Computed values

double perovskite Ba2YSbO6 [Fm-3m] by vdW-DF3-opt1 => calculated smallest direct gap 3.960 eV
Ba₅Bi₂OSe [No. 123], at the lattice parameters of Ba₅Bi₂OTe by DFT-HSE06 => mean distance to the nearest neighbour 3.182 Å, mean distance from the Se site to its 6 nearest neighbours 3.533 Å
VSi7C8 [P3m1] by PBEsol+DMFT => calculated band gap 0.00 eV
HgS₂Se₃Zn₄ [No. 160] by DFT-r2SCAN => mean electron effective mass 0.13 m_e
D022 Pd₃Ta [No. 139] by r2SCAN-L => density of states within about 0.2 eV of the Fermi level 0.369 states/eV per atom, mean Fermi velocity 5.229 10⁵ m/s
HgS₅SeZn₅ [No. 156], -2.4% [0001] uniaxial strain by AM05 => calculated smallest direct gap 1.078 eV
Ba₂LaO₆Sb [No. 123] by DFT-r2SCAN => formation energy -2.65 eV/atom
Ba₂CuO₆Os [No. 87], -4.5% biaxial strain parallel to (001), zero out-of-plane strain by DFT-HSE06 (remark: doubtful: the run may have ended in a false, metastable or unconverged electronic or spin state) => largest spin moment on one atom 1.355 μB
InN [No. 136], (001) biaxial strain, ε = -1% by GFN1-xTB (tight binding) => volume 18.2 Å³/atom; vs lab value: unstrained InN (P63mc): volume 15.39 Å³/atom (diffraction)
monoclinic tetrathiafulvalene (C₆H₄S₄), at 2 GPa by r2SCAN+D3(BJ) => volume 12.2 Å³/atom; vs lab value: C6H4S4 (P21/c) at ambient pressure: volume 14.38 Å³/atom (290 K, diffraction)
CoScTa [No. 125] by MACE-MPA-0 (machine-learned potential) => elastic constant C44 30.79 GPa, Poisson's ratio (Hill average) 0.368, longitudinal speed of sound in a polycrystal 4.334 km/s, transverse speed of sound in a polycrystal 1.980 km/s, elastic Debye temperature 260.0 K
Ti2Mo2Ru [I4/mmm] by DFT-r2SCAN => lattice constant a 3.112 Å, lattice constant c 15.71 Å, density 8.484 g/cm³, mean distance to the nearest neighbour 2.663 Å, shortest distance from Ru to its first shell of neighbours 2.672 Å, longest distance from Ru to its first shell of neighbours 2.672 Å
Sc₂SeTe₂ [No. 160], (0001) biaxial strain, ε = -1.2% by rev-vdW-DF2 => energy relative to the unstrained cell 2.501 meV/atom, mean in-plane stress, positive in tension -1.183 GPa
Hg6Se5Te [P-3m1], on the lattice of Sn6Se5Te by DFT-r2SCAN (remark: doubtful) => density of states within about 0.4 eV of the Fermi level 0.452 states/eV per atom
I₂Pb, free-standing 2D crystal, biaxial strain ε_∥ = +0.5% by WC => calculated smallest direct gap 2.778 eV
Al₃Cr [No. 139], -2% [001] uniaxial strain by PBEsol+DMFT (remark: not the ground state) => largest lasting moment of a d shell in the paramagnet 2.003 μB, largest instantaneous moment of a d shell 2.661 μB